When Sc4Si3 (space group I-43d) is calculated with r2SCAN meta-GGA, the average volume per atom is 19.6 A^3/atom.
We ran GGA-PBEsol on LaRu2Si2N (space group No. 139) and found that its average volume per atom is 15.8 A^3/atom.
We ran r2SCAN-L on NbRhSb (space group No. 216) and found that its average volume per atom is 20.0 A^3/atom.
We ran WC on ScIrGa5 (space group No. 123) and found that its average volume per atom is 16.9 A^3/atom.
We ran r2SCAN+SOC on NbW3 (space group No. 71) (under 8 GPa pressure) and found that its average volume per atom is 15.9 A^3/atom.
We ran GGA-PBEsol on Sc2GeC (space group No. 194) and found that its average volume per atom is 16.2 A^3/atom.
We ran DFT-LDA on Nb2CoIr (space group No. 123) and found that its average volume per atom is 14.4 A^3/atom.
When LiHSe (space group No. 9) is calculated with GGA-PBEsol, the average volume per atom is 17.5 A^3/atom.
We ran GGA-PBEsol on Li2CdGeSe2Te2 (space group Fmm2) (remark: doubtful: two programs disagree under PBEsol) and found that its average volume per atom is 26.9 A^3/atom.
We ran HSE06 hybrid DFT on HfTi2Fe (space group No. 71) and found that its average volume per atom is 16.2 A^3/atom.
When Au2HgSnTe4 (space group No. 121) is calculated with GGA-PBEsol, the average volume per atom is 32.5 A^3/atom.
We ran DFT-LDA on ordered Mg0.25Cd0.75Se (space group No. 160) and found that its average volume per atom is 26.9 A^3/atom.
When Nb2Mn (space group No. 140) is calculated with OFR2 (remark: doubtful), the average volume per atom is 15.8 A^3/atom.
We ran GGA-PBEsol on Mg6AuAg (space group I4/mmm) and found that its average volume per atom is 19.7 A^3/atom.
We ran r2SCAN+D3(BJ) on In4Al2AsSb5 (space group No. 156) (under biaxial strain of -2% in the (0001) plane) and found that its average volume per atom is 30.7 A^3/atom.
We ran GGA-PBEsol on Sc3TiAu4 (space group No. 123) and found that its average volume per atom is 18.3 A^3/atom.
When Zr2NiGa3 (space group No. 166) is calculated with GGA-PBEsol, the average volume per atom is 15.8 A^3/atom.
We ran GGA-PBEsol on Ga7N2P2As3 (space group No. 160) (under biaxial strain of +1.5% in the (0001) plane) and found that its average volume per atom is 19.0 A^3/atom.
We ran GGA-PBEsol on La4CuIn3 (space group No. 25) ([010] axis strained uniaxially by +1%) and found that its average volume per atom is 29.6 A^3/atom.
When Pd ([110] axis strained uniaxially by +1.2%) is calculated with GGA-PBEsol, the average volume per atom is 14.6 A^3/atom. Experiment gives unstrained Pd (Fm-3m) a volume of 14.75 Å³/atom (diffraction).
When FeTeSe (space group Pmn21) is calculated with PET-OMat-S (machine-learned potential), the average volume per atom is 18.9 A^3/atom.
We ran DFT-LDA on ordered CuIn0.5Ga0.5S2 (space group No. 82) and found that its average volume per atom is 20.6 A^3/atom.
When PtCuPS2 (space group No. 36) is calculated with GGA-PBEsol, the average volume per atom is 16.2 A^3/atom.
When Ni2AuCd (space group No. 123) is calculated with GGA-PBEsol, the average volume per atom is 13.9 A^3/atom.
We ran r2SCAN meta-GGA on Ir4PtAl5 (space group No. 123) and found that its average volume per atom is 13.7 A^3/atom.
We ran PET-OMAD-S (machine-learned potential) on Li2YSbTe4 (space group No. 10) and found that its average volume per atom is 27.5 A^3/atom.
When Cd4Mg3Se2Te5 (space group No. 160) is calculated with PET-MAD-S 1.6+D3(BJ) (machine-learned potential), the average volume per atom is 31.9 A^3/atom.
When cubic CsK2Sb is calculated with PET-OMAD-S (machine-learned potential), the average volume per atom is 38.9 A^3/atom.
We ran r2SCAN meta-GGA on Ti2NbAl3 (space group No. 65) and found that its average volume per atom is 16.2 A^3/atom.
We ran MACE-MPA-0 (machine-learned potential) on Rh5Ni (space group No. 123) ([001] axis strained uniaxially by -2%) and found that its average volume per atom is 13.6 A^3/atom.
We ran MACE-MPA-0 (machine-learned potential) on Hg4Se3S (space group Amm2) (at 1 GPa) and found that its average volume per atom is 30.8 A^3/atom.
When Cr3PtN (space group Pm-3m) is calculated with optB88-vdW (remark: not the ground state; doubtful), the average volume per atom is 11.3 A^3/atom.